Simulation summary

DFT-HSE06 predicts that MgHg$_2$Zn$_5$S$_8$ in P3m1 has a computed E$_{gap}$ of 1.72 eV.
N12 gives AuBO2 in Fmmm a ΔH$_f$ of -1.39 eV/atom.
DFT-r2SCAN predicts that PbTiF6 in Fm-3m (remark: without LO-TO splitting) has a highest Γ-point phonon frequency of 633 1/cm.
MACE-MPA-0 (machine-learned potential) gives NbGeAs in P4/nmm a ΔH$_f$ of -0.46 eV/atom.
DFT-PBEsol predicts that Sr6AsP3 in Cm has an average nearest-neighbor distance around P (CN = 8) of 3.185 angstrom and an average nearest-neighbor distance around As (CN = 8) of 3.210 angstrom.
DFT-PBEsol predicts that ScAl$_3$ in R$\bar{3}$m has an elastic stiffness constant C$_{33}$ of 193.6 GPa, an elastic stiffness constant C$_{44}$ of 74.65 GPa, a Poisson's ratio ν$_H$ in the Hill approximation of 0.177, a polycrystalline longitudinal elastic wave velocity v$_l$ of 7.914 km s⁻¹, an isotropic aggregate V$_S$ of 4.957 km s⁻¹ and a Debye characteristic temperature from elastic data of 633.4 K. Experiment gives ScAl3 (Pm-3m) a Poisson's ratio of 0.201.
DFT (LDA) predicts that Pd$_3$Ag$_2$AuO$_6$ in P2/m has a volume per atom of 13.1 Å^3/atom.
DFT-PBEsol gives CaScAs in P4/nmm a min. optical phonon freq. at Γ (imag. as negative) of 108.4 1/cm.